Calculated properties

## SrAu5Ga in I-4m2
HSE06 hybrid DFT results
calculated E_gap: 0.0 eV

## Mg4Sb2O9 in P-3c1
HSE06 hybrid DFT results
calculated E_gap: 4.8 eV

## CsRbPb2As2 in P3m1
HSE06 hybrid DFT results
calculated E_gap: 0.7 eV

## RbBiF6 in P42/mcm
HSE06 hybrid DFT results
calculated E_gap: 5.5 eV

## SrYAgSe3 in P21/m
HSE06 hybrid DFT results
calculated E_gap: 1.7 eV

## double perovskite Cs2NaBiBr6
HSE06 hybrid DFT results
calculated E_gap: 3.9 eV

## AgIn6Bi2 in P21/c
r2SCAN+rVV10 results
calculated E_gap: 0.0 eV

## Bi2Sn2Te5 in P-3m1
HSE06 hybrid DFT results
calculated E_gap: 0.0 eV

## LiCu5F12 in Cmmm
HSE06 hybrid DFT results
calculated E_gap: 0.0 eV

## NaPbYF6 in P42nm
HSE06 hybrid DFT results
calculated E_gap: 6.6 eV

## BYNO in Pn-3
HSE06 hybrid DFT results
calculated E_gap: 4.5 eV
experimental value: Ba2YNbO6 (Fm-3m): band gap = 3.8 eV (powder, diffuse reflectance)

## Rb4K2BiAs in P-6m2
HSE06 hybrid DFT results
calculated E_gap: 0.4 eV

## Ti3Pd2In3 in P-62m
r2SCAN meta-GGA results
calculated E_gap: 0.0 eV

## Cs3LaTb2Te6 in C2/m
HSE06 hybrid DFT results
remark: 4f levels left out
calculated E_gap: 2.0 eV

## rocksalt scandium nitride in Fm-3m
HSE06 hybrid DFT results
calculated E_gap: 0.9 eV
experimental value: band gap = 0.9 eV

## Mg8Zn2Sn in C2/m
r2SCAN meta-GGA results
calculated E_gap: 0.0 eV

## Rb2CeYSe4 in P2/m
HSE06 hybrid DFT results
calculated E_gap: 2.9 eV

## C12H12Br2Cl2CuN2 in P-1
HSE06 hybrid DFT results
calculated E_gap: 2.9 eV

## BaLa2MgO5 in Immm
HSE06 hybrid DFT results
calculated E_gap: 4.0 eV

## Li2AlRhO4 in C2/m
HSE06 hybrid DFT results
calculated E_gap: 3.7 eV

## Zr5NbPd4 in P4/mmm
r2SCAN meta-GGA results
calculated E_gap: 0.0 eV

## Ni2CuSi4 in R-3m
r2SCAN meta-GGA results
calculated E_gap: 0.0 eV

## γ-gadolinium trihydride
HSE06 hybrid DFT results
calculated E_gap: 0.5 eV
experimental value: GdH3 (P-3c1): optical gap = 2.55 eV (at an unstated temperature, by optical transmission, on a film)

## DyMoB4 in Pbam
r2SCAN meta-GGA results
remark: 4f levels left out
calculated E_gap: 0.3 eV

## CH6N6O5 in P-1
HSE06 hybrid DFT results
calculated E_gap: 4.8 eV

## Fe5Sn(PO4)6 in R3
HSE06 hybrid DFT results
calculated E_gap: 1.3 eV

## La5Sn2O12 in C2/m
HSE06 hybrid DFT results
calculated E_gap: 0.0 eV

## K5PPo in P4/mmm
HSE06 hybrid DFT results
calculated E_gap: 0.8 eV

## Mg2PtIrO8 in Cmmm
HSE06 hybrid DFT results
calculated E_gap: 0.1 eV

## C4N2S2BrCl in Pnma
HSE06 hybrid DFT results
calculated E_gap: 2.4 eV

## YIr2Al9 in I41/amd
r2SCAN meta-GGA results
calculated E_gap: 0.0 eV

## Li6NiO4 in Pmmn
r2SCAN+U results
calculated E_gap: 3.0 eV